GGA-PBEsol predicts that SnSiO$_{4}$ (space group F-43m) has an effective mass of electrons of 0.47 mₑ.

GGA-PBE predicts that TiSrN$_{2}$ (space group P-6m2) (remark: without LO-TO splitting) has a highest phonon wavenumber at q = 0 (without LO–TO splitting) of 617 cm⁻¹.

DFT-LDA predicts that MgO2 (space group Pa-3) (-0.5% biaxial strain in the (110) plane) has a lowest q = 0 optical phonon frequency ν$_{opt}$ (minus sign if imaginary) of 218.9 cm⁻¹, an average ε$_{∞}$ of 3.013 and a directionally averaged long-wavelength refractive index of 1.736.

SevenNet-l3i5 (machine-learned potential) predicts that NbTiHfN$_{3}$ (space group I4mm) (uniaxially strained by +0.5% along [110]) has a volume of 10.9 Å³ per atom.

DFT-LDA predicts that rock-salt zinc monoxide (space group Fm-3m) (biaxially strained by -1% in the (111) plane) has a volume of 9.3 Å³ per atom. As measured, unstrained ZnO (P63mc) has a volume of 11.90 Å³/atom (293 K, diffraction).

vdW-DF-cx predicts that B2 ZnCu (biaxially strained by -3.6% in the (110) plane) has a volume of 11.8 Å³ per atom. In experiments on unstrained ZnCu (Pm-3m), the volume is 12.77 Å³/atom (diffraction).

WC predicts that IrPtAgAl (space group P4mm) (on the lattice of CoPtAgAl) has a near-Fermi-level density of states (DOS, window half-width ≈ 0.2 eV) of 0.545 states/eV per atom and an average v$_{F}$ of 5.098 10⁵ m/s.

GGA-PBE gives open-framework Si (Si24) (space group Cmcm) an orientationally averaged effective hole mass (harmonic average) of 0.298 mₑ. Measurements on Si (Fd-3m) find a hole mass of 0.49 m_e (300 K).

GGA-PBE predicts that a sheet of SnSe (+3% biaxial strain in its plane) has an energy relative to the unstrained structure of 11.14 meV/atom and a mean in-plane 2D stress (positive = tensile) of 1.106 N/m.

GW (G0W0 from PBE) predicts that SiGeO$_{4}$ (space group Cmmm) (biaxially strained by -2.25% in the (001) plane) has a calculated direct band gap of 5.958 eV.

GGA-PBE gives LuScO$_{3}$ (space group P3m1) (biaxially strained by +1.6% in the (0001) plane) a calculated E$_{gap}$ of 3.55 eV.

GW (G0W0 from PBE) predicts that Sc2InN3 (space group I4/mmm) has a calculated E$_{gap}$ of 1.57 eV.

MACE-MPA-0 (machine-learned potential) predicts that Zn$_{3}$CuO$_{4}$ (space group Cm) (remark: without LO-TO splitting) has a highest phonon wavenumber at q = 0 (without LO–TO splitting) of 497 cm⁻¹.

GFN1-xTB (tight binding) gives MoW$_{3}$S$_{3}$Se$_{5}$ (space group P3m1) (under uniaxial strain of -3% in the [11-20] direction, other dimensions fixed) a calculated direct band gap of 1.052 eV.

GGA-PBEsol predicts that PbHgAuP$_{2}$ (space group Cm) (uniaxially strained by -1.2% along [001]) has a volume of 21.8 Å³ per atom.

SevenNet-0 (machine-learned potential) predicts that ZnGaAlO$_{4}$ (space group Imma) has a volume of 10.3 Å³ per atom.